Task: estimate the r2SCAN result for ScFe2RuC [P4/mmm].
Answer: mean Bader effective charge QB of Sc 1.54 e, mean Bader effective charge QB of Fe 0.15 e, mean Bader effective charge QB of Ru -0.49 e and mean Bader effective charge QB of C -1.36 e

Q: What does r2SCAN give for YTiAu4 [P4/mmm, tetragonal]?
A: The Fermi-level DOS projected onto Y 4d orbitals (per eV per Y atom) is 0.33, the Fermi-level DOS projected onto Ti 3d orbitals (per eV per Ti atom) is 1.16 and the Fermi-level DOS projected onto Au 5d orbitals (per eV per Au atom) is 0.036.

Task: estimate the r2SCAN result for W2MoAl8 [C2/m, monoclinic].
Answer: electronic density of states N(EF) with SO coupling 0.06 per eV per atom

Q: What does r2SCAN give for Ti2Ni2AlBi [I-42d, tetragonal]?
A: The E_hull is 49 meV atom⁻¹, the atomisation energy per atom is 4.55 eV atom⁻¹, the ρ_calc is 7.37 g/cm³ and the formation energy with SOC is -0.432 eV atom⁻¹.

Q: What does HSE06 give for BaMn4O8 [I4/m, tetragonal]?
A: The theoretical electronic band gap is 0.00 eV.

Q: What does r2SCAN give for CuAl [Pm-3m, cubic]?
A: The closest Cu–Al contact distance is 2.56 angstrom.

Task: estimate the r²SCAN+U result for Rb2Cu3F8 [C2/m].
Answer: E_hull 66 meV atom⁻¹ and ρ_calc 4.02 g/cm³

Q: What does r2SCAN give for Sr2NiSn8 [P4/mmm]?
A: The atomic volume is 26.1 A^3/atom.

Task: estimate the HSE06 result for CoPaNpS4 [P-1, triclinic].
Answer: theoretical Eg (direct) 1.15 eV

Task: estimate the r2SCAN result for Hf3V8Sn [P3m1, trigonal].
Answer: Hf 5d electron count per atom (filled states) 3.1, mean energy of the filled hafnium 5d states measured from the Fermi level -1.54 eV, V 3d electron count per atom (filled states) 4.0, mean energy of the filled vanadium 3d states measured from the Fermi level -1.35 eV, Sn 5s electron count per atom (filled states) 1.3 and mean energy of the filled tin 5s states measured from the Fermi level -8.48 eV

Q: What does r2SCAN give for Ti6WGa5 [C2/m, monoclinic]?
A: The E_form is -0.44 eV atom⁻¹.

Q: What does r²SCAN+rVV10 give for YCl [R-3m, rhombohedral]?
A: The zz component of the Y electric-field-gradient tensor in its principal axis system is -2.18 ×10²¹ V/m², the quadrupole asymmetry parameter for yttrium is 0.00, the zz component of the Cl electric-field-gradient tensor in its principal axis system is -0.15 ×10²¹ V/m², the quadrupole asymmetry parameter for chlorine is 0.00, the Cl quadrupolar coupling magnitude is 0.303 MHz and the Cl NQR frequency ν_NQR (highest line) is 0.151 MHz.

Task: estimate the r2SCAN result for Zr2CuGeSi3 [Cmcm, orthorhombic] (remark: metallic, and in good metals electrons carry most of the heat).
Answer: B/G ratio 1.39, longitudinal wave speed cL 6.63 km s⁻¹, shear sound velocity 4.02 km s⁻¹, average acoustic velocity 4.44 km s⁻¹, Debye temp. 521 K and κ_min 1.3 W/mK

Q: What does r2SCAN give for delafossite PrCuO2?
A: The atomic volume is 17.7 A^3/atom.
Experimentally, it has a volume of 17.34 Å³/atom (diffraction).

Q: What does r2SCAN give for YbMn6Ge6 [Amm2, orthorhombic]?
A: The electronic density of states N(EF) with SO coupling is 0.71 per eV per atom.

Task: estimate the r2SCAN result for Y2Ni4Ga3Si [P-4m2, tetragonal].
Answer: mean Bader basin volume V_Bader of Y 15.0 Å^3, mean Bader basin volume V_Bader of Ni 15.7 Å^3, mean Bader basin volume V_Bader of Ga 15.9 Å^3 and mean Bader basin volume V_Bader of Si 16.0 Å^3

Task: estimate the r2SCAN result for IrPt3Sn4 [P2/m, monoclinic].
Answer: spectral width of the indefinite-permittivity range 0.07 eV and average interband ε₂ between 800 and 2500 nm 17

Q: What does r2SCAN give for VMo2Al [P4_2/mmc, tetragonal]?
A: The ħω_p is 2.62 eV, the vF,rms is 2.57 ×10⁵ m/s, the bulk resistivity × electron mean free path is 20.5 ×10⁻¹⁶ Ω m², the ωp,min is 2.36 eV, the largest intraband plasma frequency is 3.06 eV and the product of bulk resistivity and mean free path (ρ0λ) along the optimal axis is 15.6 ×10⁻¹⁶ Ω m².

Q: What does r²SCAN+rVV10 give for Ag2HgI4 [P-42m, tetragonal]?
A: The Ag 4d electron count per atom (filled states) is 9.9, the barycentre of the filled part of the Ag 4d band referenced to the valence band edge Ev is -2.84 eV, the Hg 5d electron count per atom (filled states) is 10, the barycentre of the filled part of the Hg 5d band referenced to the valence band edge Ev is -6.55 eV, the I 5p electron count per atom (filled states) is 5.4 and the barycentre of the filled part of the I 5p band referenced to the valence band edge Ev is -2.14 eV.

Task: estimate the r2SCAN result for Li3Sc2PuS6 [C2/m, monoclinic].
Answer: electron band mass 11.00 m_e

Q: What does r2SCAN give for La5Co2Au [I4/mcm, tetragonal]?
A: The largest on-site spin moment (sphere-integrated) is 1.03 μ_B and the altermagnetic stabilisation energy, min E_other − min EAM is -31 meV per magnetic atom.

Task: estimate the r2SCAN result for Hg4CdF12 [I4/mmm, tetragonal].
Answer: mean Bader basin volume V_Bader of Hg 17.5 Å^3, mean Bader basin volume V_Bader of Cd 13.8 Å^3 and mean Bader basin volume V_Bader of F 15.1 Å^3

Task: estimate the r²SCAN+U result for Zn2CoF6 [C2/c, monoclinic].
Answer: density-of-states mass of conduction electrons 0.49 m_e, Nc at 300 K 8.5e+18 cm⁻³, energy offset of the next same-spin conduction band 0.51 eV, hole DOS effective mass 25 m_e, effective density of states in the valence band at 300 K 3.1e+21 cm⁻³ and splitting between the top valence band and the next same-spin band 0.00 eV

Task: estimate the HSE06 result for Y7RuS5 [Cmc2_1, orthorhombic].
Answer: theoretical electronic band gap 0.00 eV